[diffusion Monte Carlo] CsNO3 (space group P31, trigonal), r2SCAN-optimized structure: energy required to separate the solid into free neutral atoms = 3.64 eV/atom
[LDA] BaHgSe2 (space group Pmc21, orthorhombic): mean atomic volume = 29.1 Å3/atom [experiment: volume = 30.76 Å³/atom (153 K, diffraction)]
[r2SCAN+rVV10] C14 Laves phase TiCr2: formation enthalpy = 0.09 eV/atom
[HSE] Heusler LiPd2Ge: formation enthalpy = -0.70 eV/atom
[BEEF-vdW, with its ensemble's spread] antifluorite Rb2S (space group Fm-3m): formation enthalpy = -1.07 eV/atom [experiment: formation enthalpy = -362 kJ/mol (298 K, thermochemical tables)]
[BLYP] SrMgF4 (space group P21): formation enthalpy = -3.87 eV/atom
[PBE+D3] alpha-Ta5Si3: formation enthalpy = -0.69 eV/atom [experiment: formation enthalpy = -419.2 kJ/mol, or -0.5431 eV/atom (powder, Knudsen effusion or EMF measurements)]
[revPBE+D3] NaSb (space group P21/c, monoclinic): formation enthalpy = -0.33 eV/atom [experiment: formation enthalpy = -64 kJ/mol (298 K, thermochemical tables)]
[HSE06+D3] α-SnSe: G_iso = 28.3 GPa, orientation-averaged Young's modulus = 69.2 GPa, isotropic Poisson ratio ν = 0.223, single-crystal elastic constant C11 = 87.5 GPa, single-crystal elastic constant C12 = 17.8 GPa, single-crystal elastic constant C13 = 21.0 GPa [experiment: shear modulus = 16 GPa (α), Young's modulus = 39 GPa (α), Poisson's ratio = 0.37 (ultrasonic pulse echo)]
[r²SCAN] Ca4LaO(BO3)3 (space group Cm, monoclinic): energy required to separate the solid into free neutral atoms = 6.49 eV/atom
[SCAN] YAB (YAl3(BO3)4) (space group R32, rhombohedral): G_iso = 92.4 GPa, orientation-averaged Young's modulus = 241 GPa, isotropic Poisson ratio ν = 0.307, single-crystal elastic constant C11 = 426 GPa, single-crystal elastic constant C12 = 217 GPa, single-crystal elastic constant C13 = 100 GPa [experiment: C11 = 404.7 GPa (295 K, ultrasonic pulse-echo), C12 = 211.4 GPa (295 K, ultrasonic pulse-echo), C13 = 97.5 GPa (295 K, ultrasonic pulse-echo)]
[MS2] CsYZnSe3 (space group Cmcm, orthorhombic): mean atomic volume = 30.3 Å3/atom [experiment: volume = 29.82 Å³/atom (153 K, diffraction)]
[rVV10] Bi2WO6 (space group Pca21): mean atomic volume = 14.2 Å3/atom [experiment: volume = 13.53 Å³/atom (296 K, diffraction)]
[optB86b-vdW, Reuss's bound, as under hydrostatic pressure] calcite CaCO3 (space group R-3c): K0 = 77 GPa [experiment: bulk modulus = 76.1 GPa (Brillouin spectroscopy)]
[HSEsol] Fe2Ge3 (space group P-4c2, tetragonal): local spin moment on Fe = 2.53 μB
[r2SCAN+rVV10] orthorhombic perovskite NaOsO3: cell parameter a = 5.361 Å, unit-cell edge length b = 7.538 Å, c = 5.292 Å [experiment: a = 5.384, b = 7.58, c = 5.328 Å (synchrotron powder XRD, on the paper's own axes)]